First-principles data

EuNaO5Zn3 (space group No. 160) / DFT-r2SCAN / heat of formation -2.0 eV per atom
C2CaO6Rb2 (space group No. 166) / DFT-r2SCAN / heat of formation -2.2 eV per atom
BaSe3Zr (space group No. 36) / r2SCAN+rVV10 / heat of formation -1.9 eV per atom
PtCdPb (space group Pnma) / DFT-r2SCAN / heat of formation -0.2 eV per atom
Pd2As (space group Cmc21) / DFT-r2SCAN / heat of formation -0.4 eV per atom
Cl7Mn2Rb3 (space group No. 139) / r2SCAN+U+rVV10 / heat of formation -2.0 eV per atom
Bi2GdIO4 (space group No. 123) / DFT-r2SCAN / heat of formation -2.1 eV per atom
Rb2NaRhF6 (space group Fm-3m) / r2SCAN+rVV10 / heat of formation -2.7 eV per atom
monoclinic Ga2S3 (space group Cc) / r2SCAN+rVV10 / heat of formation -0.8 eV per atom [lab value: formation enthalpy -516 kJ/mol (298 K, thermochemical tables)]
Cs3LaF6 (space group R-3) / DFT-r2SCAN / heat of formation -3.5 eV per atom
BrLu2O4Sc (space group No. 63) / DFT-PBE / heat of formation -3.3 eV per atom
AuLi2Sn2 (space group No. 141) / DFT-r2SCAN / heat of formation -0.3 eV per atom
Al2CN2Si (space group No. 160) / DFT-r2SCAN / heat of formation -1.2 eV per atom
FOTi (space group No. 59) / DFT-PBE / heat of formation -3.0 eV per atom
F6SrYb2 (space group No. 174) / r2SCAN+rVV10 / heat of formation -4.1 eV per atom
CaMo2NaO6 (space group No. 26) / DFT-r2SCAN / heat of formation -2.4 eV per atom
MoNbO5 (space group No. 2) / DFT-r2SCAN / heat of formation -2.5 eV per atom
As2BaF22Xe5 (space group No. 69) / DFT-HSE06 / heat of formation -1.6 eV per atom
CuLiS (space group No. 216) / DFT-PBE / heat of formation -0.7 eV per atom
Cu2SnTe3 (space group Imm2) / r2SCAN+rVV10 / heat of formation -0.1 eV per atom [lab value: Cu2SnTe3 (phase not stated): formation enthalpy -118.7 kJ/mol (298 K, EMF)]
Rb2NaBiF6 (space group Fm-3m) / DFT-PBE / heat of formation -2.6 eV per atom
IrK2O6Ti (space group No. 225) / r2SCAN+U / heat of formation -2.0 eV per atom
anti-Ruddlesden–Popper As2Ba4O (space group No. 139) / DFT-r2SCAN / heat of formation -1.8 eV per atom
Al4BiSe5 (space group No. 38) / r2SCAN+rVV10 / heat of formation -0.8 eV per atom
CsHgPrSe3 (space group No. 63) / DFT-r2SCAN / heat of formation -1.5 eV per atom
Cr2CuH2 (space group No. 139) / DFT-PBEsol / heat of formation 0.1 eV per atom
Cr4V (space group No. 87), nonmagnetic calculation / DFT-PBE / heat of formation 0.0 eV per atom
Rb8Pd3Sb8 (space group C2/m) / r2SCAN+rVV10 / heat of formation -0.5 eV per atom
LiBa2AsTe (space group P63/mmc) / r2SCAN+rVV10 / heat of formation -1.5 eV per atom
GdLiO2 (space group No. 14) / DFT-PBE / heat of formation -2.8 eV per atom
Br4ClSb (space group No. 2) / r2SCAN+D4 / heat of formation -0.5 eV per atom
UNBr (space group P4/nmm) / r2SCAN+rVV10 / heat of formation -1.8 eV per atom